Simulation summary

At the PBE level, Ga2Al2NP3 (Pm, no. 6) (remark: doubtful) shows a Debye temperature (elastic) of 465.2 K.
According to PBEsol, scandium indium aluminum nitride (Sc3InAlN5) (R3m, no. 160) (+2% (0001) biaxial strain) has a lattice constant a of 3.202 Å, a lattice constant c of 37.98 Å, a density of 5.122 g/cm3, a ⟨dNN⟩ of 2.219 Å, a shortest bond length from N to its first coordination sphere of 2.143 Å and a maximum first-shell bond length around nitrogen of 2.335 Å.
At the r2SCAN level, the Li-Sn compound Li13Sn5 (P-3m1, no. 164) (under uniaxial strain of -0.8% in the [1-100] direction) shows a volume of 17.9 Å^3/atom. As measured, unstrained Li13Sn5 (P-3m1) has a volume of 18.20 Å³/atom (diffraction).
According to PBEsol, Sr2CaMoO6 (Fm-3m) (at 1.5 GPa) (remark: without LO-TO splitting) has a top zone-centre optical mode of 866 cm-1.
According to PBEsol, Cd5SeTe4 (I4/mmm, no. 139) has a volume of 26.2 Å^3/atom.
At the PBEsol level, SnSiO4 (Pc) (+4.5% biaxial strain in the (001) plane) (remark: doubtful) shows a directionally averaged hole effective mass (harmonic mean) of 5.311 m0.
At the EAM (force field) level, the W-Mo compound W5Mo3 (P2, no. 3) shows a volume of 15.8 Å^3/atom.
According to PBEsol, InGaAl2P4 (R3m) (+0.75% uniaxial strain along [0001]) has a volume of 21.6 Å^3/atom.
At the PBE+D3(BJ) level, Al2PCl2Br (P2/m, no. 10) shows a bulk modulus B0 of 14 GPa.
According to PBEsol, CsCl-type ZrRu (+1.2% (001) biaxial strain) has a mean density of states in a window of roughly ±0.2 eV centred on EF of 0.319 states/eV per atom, a mean magnitude of the group velocity on the Fermi surface of 6.652 10⁵ m/s, a strain energy per atom of 5.756 meV per atom and an average of the two in-plane principal stresses (tension taken as positive) of 4.579 GPa.
At the revTPSS level, indium cobalt bismuth sulfide (InCo3BiS2) (R-3m, no. 166) (remark: doubtful: it includes the strain energy of another functional's geometry) shows a ΔHf of -0.28 eV per atom.
According to PBEsol, the Cu-Ni compound CuNi (P-6m2, no. 187) (at 7.5 GPa) (remark: doubtful) has a mean density of states in a window of roughly ±0.2 eV centred on EF of 0.846 states/eV per atom and a highest spin moment of any atom of 0.007 μB.
At the r2SCAN level, OsTeSe (Pmn2_1, no. 31) shows a ΔHf of -0.18 eV per atom.
At the MACE-MPA-0 (machine-learned potential) level, Na6GeSe (P-6m2, no. 187) shows a bulk modulus B0 of 15 GPa.
According to PET-OMAD-S (machine-learned potential), the Li-Au-Sn compound Li2AuSn (F-43m, no. 216) (at 5 GPa) has a volume of 15.5 Å^3/atom. Measurements on Li2AuSn (F-43m) at ambient pressure find a volume of 16.68 Å³/atom (diffraction).
At the PET-MAD-S 1.6 (machine-learned potential) level, titanium niobium vanadium nitride (Ti2NbVN4) (C2/m, no. 12) shows a ΔHf of -1.59 eV per atom.
At the r2SCAN level, zincblende SnGe shows a Hill shear modulus of 36.03 GPa, an isotropic Young's modulus in the Voigt–Reuss–Hill (VRH) scheme of 88.88 GPa, an elastic tensor component C11 of 89.94 GPa, an elastic tensor component C12 of 38.42 GPa, an elastic tensor component C44 of 45.10 GPa and a Poisson's ratio (Hill) of 0.234.
At the optB86b-vdW level, cobalt palladium boride (CoPd3B2) (Fmm2, no. 42) (using the CoNi3B2 cell parameters) shows a net magnetic moment μ of 0.00 μB/atom.
According to SevenNet-l3i5 (machine-learned potential), rock-salt InAs (Fm-3m) has a bulk modulus B0 of 58 GPa. In the lab, InAs (Fm-3m) shows a bulk modulus of 40.6 GPa (rock-salt, high-pressure phase, extrapolated to zero pressure, EDXD).
According to PBEsol, SiAs2O7 (P63/m) has a volume of 13.0 Å^3/atom.
According to PET-OMAD-S (machine-learned potential), SnSi4C5 (P3m1) (+3.38% shear strain between [1-100] and [11-20]) has a strain energy per atom of 6.106 meV per atom and a shear stress component of 5.038 GPa.
According to PBEsol, a 2D form of hafnium zirconium tin selenide (HfZrSn2Se8) (-2.4% in-plane uniaxial strain perpendicular to the shortest lattice vector) has an in-plane strain perpendicular to the loading direction of 0.832 %.
According to PET-MAD-S 1.6+D3(BJ) (machine-learned potential), In4TeSe2S (P3m1) (remark: without LO-TO splitting) has a top zone-centre optical mode of 263 cm-1.
According to PBEsol, titanium tantalum silicide (TiTa2Si6) (C222, no. 21) (under uniaxial strain of -2% in the [010] direction) has a volume of 14.0 Å^3/atom.
According to PET-OMat-S (machine-learned potential), gallium aluminum nitride (GaAl2N3) (P3m1, no. 156) (+1.5% biaxial strain parallel to (10-10), zero out-of-plane strain) has a strain energy per atom of 6.805 meV per atom and an average of the two in-plane principal stresses (tension taken as positive) of 6.437 GPa.
At the LDA level, InAlNSb (R3m, no. 160) shows a mean density of states in a window of roughly ±0.2 eV centred on EF of 0.206 states/eV per atom, a Hill shear modulus of 24.19 GPa, an isotropic Young's modulus in the Voigt–Reuss–Hill (VRH) scheme of 65.59 GPa, an elastic tensor component C11 of 106.1 GPa, an elastic tensor component C12 of 60.42 GPa and an elastic tensor component C13 of 50.68 GPa.
According to HSE06, MgCdSSe (P3m1, no. 156) (using the MgZnSSe cell parameters) has a calculated band gap Eg of 2.64 eV.
At the r2SCAN level, SiSn (Pm-3m) shows a mean magnitude of the group velocity on the Fermi surface of 14.08 10⁵ m/s and an E − E(Cm) of 556.1 meV per atom.
At the AM05 level, Ti2CrN3 (P-3m1) (on the lattice of Ti2MoN3) shows a net magnetic moment μ of 0.38 μB/atom.
According to rev-vdW-DF2, chalcopyrite silver aluminum telluride (+0.8% (001) biaxial strain) has a directionally averaged hole effective mass (harmonic mean) of 0.240 m0, a strain energy per atom of 0.512 meV per atom and an average of the two in-plane principal stresses (tension taken as positive) of 0.326 GPa.
According to GLLB-SC, Rh2O3(II)-type aluminum oxide has a calculated lowest direct bandgap of 8.963 eV. As measured, Al2O3 (R-3c) has a band gap of 8.8 eV.
According to MACE-MPA-0 (machine-learned potential), hafnium titanium sulfide (HfTiS4) (Cmmm, no. 65) has a volume of 21.1 Å^3/atom.